Computed values

| compound | symmetry | experimental value | functional | volume [Å³/atom] |
|---|---|---|---|---|
| TiO2 | P3221 | TiO2 (P42/mnm): volume = 10.39 Å³/atom (300 K, diffraction) | PET-MAD-S 1.6 (machine-learned potential) | 19.7 |
| manganese platinum silver germanide MnPtAgGe | F-43m, cubic | - | LDA | 14.8 |